Computed values

## Cd5Se3Te2 (Imm2)
PBEsol results
remark: doubtful: two programs disagree under PBEsol
atomic volume: 30.4 Å³/atom

## CuAl3As2Te2 (P-4m2)
r2SCAN+D3(BJ)-ATM results
atomic volume: 24.7 Å³/atom

## CSi3 (Cmcm)
PBEsol results
atomic volume: 14.6 Å³/atom

## PtHg5 (Cmmm)
PBEsol results
atomic volume: 20.0 Å³/atom

## Rb5AgO2Te (P4/mmm)
mBEEF results
atomic volume: 35.2 Å³/atom

## Ca2V2O7 (P-1)
PBEsol results
atomic volume: 13.0 Å³/atom

## Ti4IrAg (P4/mmm)
PBEsol results
atomic volume: 15.9 Å³/atom

## Ac3H3I2ClBr3 (Cm)
rVV10 results
atomic volume: 29.7 Å³/atom

## Cd3S2Te (R3m)
PET-OMAD-S (machine-learned potential) results
atomic volume: 27.7 Å³/atom

## ScTaO4 (Pnc2)
MACE-MPA-0+D3(BJ) (machine-learned potential) results
atomic volume: 11.7 Å³/atom

## Al2TeSe4 (I4/m), biaxial ε_∥ = +2%, (001) plane
r2SCAN results
atomic volume: 27.8 Å³/atom

## CuO (F-43m), +2.4% uniaxial strain along [110]
PBEsol results
atomic volume: 11.0 Å³/atom
observed: unstrained CuO (C2/c): volume = 10.13 Å³/atom (diffraction)